Computed values

[GFN1-xTB (tight binding)] ordered W0.5Mo0.5S0.5Se1.5 (space group P3m1), +2% [11-20] uniaxial strain: volume per atom = 19.0 Å³ per atom
[LDA] Ga2NP (space group P-3m1): volume per atom = 12.7 Å³ per atom
[GFN1-xTB (tight binding)] TiO2-II (space group Pbcn), biaxially strained by -1.5% in the (001) plane: volume per atom = 9.0 Å³ per atom; vs measured: unstrained TiO2 (P42/mnm): volume = 10.38 Å³/atom (diffraction)
[LDA] PbFCl-type BaFCl, under an applied pressure of 2 GPa: volume per atom = 21.0 Å³ per atom; vs measured: BaFCl (P4/nmm) at ambient pressure: volume = 23.56 Å³/atom (diffraction)
[PBE] ferroelectric TaLiO3 (space group R3c), biaxially strained by +0.5% in the (0001) plane: volume per atom = 10.9 Å³ per atom; vs measured: unstrained TaLiO3 (R3c): volume = 10.57 Å³/atom (293 K, diffraction)
[PBE] Nb4AlN5 (space group C2/m), -1% biaxial strain in the (100) plane: volume per atom = 10.3 Å³ per atom
[MACE-MPA-0 (machine-learned potential)] ZnGaInO4 (space group R3m): volume per atom = 12.2 Å³ per atom
[PET-OMat-S (machine-learned potential)] A-type Y2O3: volume per atom = 13.7 Å³ per atom; vs measured: Y2O3 (Ia-3): volume = 14.91 Å³/atom (diffraction)
[r2SCAN] GeSb2Se4 (space group I-4m2), under an applied pressure of 0.5 GPa: volume per atom = 25.8 Å³ per atom
[GFN1-xTB (tight binding)] ordered In0.5Ga0.5N (space group P3m1), biaxially strained by +2% in the (0001) plane: volume per atom = 15.4 Å³ per atom
[PBEsol] InAu3 (space group P-3m1): volume per atom = 18.5 Å³ per atom; vs measured: InAu3 (Pmmn): volume = 17.98 Å³/atom (diffraction)
[PET-OMAD-S (machine-learned potential)] ordered Sc0.8In0.2N (space group C2/m): volume per atom = 11.4 Å³ per atom
[GFN1-xTB (tight binding)] ordered CoGe0.25Si0.75 (space group R3), biaxially strained by -1.5% in the (0001) plane: volume per atom = 11.4 Å³ per atom
[PBE] NiTiZr2Si4 (space group Pm), biaxially strained by -3% in the (100) plane: volume per atom = 15.2 Å³ per atom
[SevenNet-0+D3(BJ) (machine-learned potential)] ordered Mg0.25Hg0.75Te (space group Pm): volume per atom = 34.7 Å³ per atom
[PBE] Hf3PbBa2O9 (space group P4/mmm), under an applied pressure of 5 GPa: volume per atom = 14.2 Å³ per atom
[PET-OMAD-S (machine-learned potential)] Sn2CSi5 (space group Cmm2): volume per atom = 20.2 Å³ per atom
[PBE] SrTl2GeI6 (space group P4/mmm), under an applied pressure of 1.5 GPa: volume per atom = 43.9 Å³ per atom
[PBE] Tl3ClBr2 (space group P-6m2): volume per atom = 37.3 Å³ per atom
[r2SCAN+rVV10] PdN6H12O4 (space group C2/m): volume per atom = 8.6 Å³ per atom
[MACE-MPA-0 (machine-learned potential)] NbHf2ZrSi4 (space group Pmmm): volume per atom = 17.4 Å³ per atom
[SevenNet-l3i5 (machine-learned potential)] In2BiYO6 (space group P-3m1), biaxially strained by +3% in the (0001) plane: volume per atom = 15.5 Å³ per atom
[LDA] Si: volume per atom = 19.8 Å³ per atom; vs measured: volume = 20.02 Å³/atom (298 K, diffraction)
[rVV10] NaYF4 (space group R-3m), +0.5% uniaxial strain along [0001]: volume per atom = 14.1 Å³ per atom